| Compound | Symmetry | Theory | Remark | Result | experiment |
|---|---|---|---|---|---|
| Mn2AlGa | P4/mmm | DFT (r2SCAN) | - | elastic stiffness c12 101.5 GPa; elastic stiffness c13 70.89 GPa; elastic stiffness c33 165.7 GPa; elastic stiffness c44 106.2 GPa; highest spin magnetic moment among all atomic sites 2.941 μB; ν_H 0.204 | - |
| Heusler TiCo2Al | - | DFT (r2SCAN) | - | elastic stiffness c12 126.9 GPa; elastic stiffness c44 136.3 GPa; highest spin magnetic moment among all atomic sites 0.817 μB; ν_H 0.244; longitudinal sound velocity v_l (polycrystalline) 7.207 km/s; polycrystalline shear wave velocity 4.194 km/s | ordered moment 0.35 μB (for Co) |
| hexagonal CeFe2Al3 | P6/mmm | DFT (PBEsol) | not the ground state | elastic stiffness c12 71.21 GPa; elastic stiffness c13 53.03 GPa; elastic stiffness c33 167.1 GPa; elastic stiffness c44 82.85 GPa; ν_H 0.229; longitudinal sound velocity v_l (polycrystalline) 5.566 km/s | - |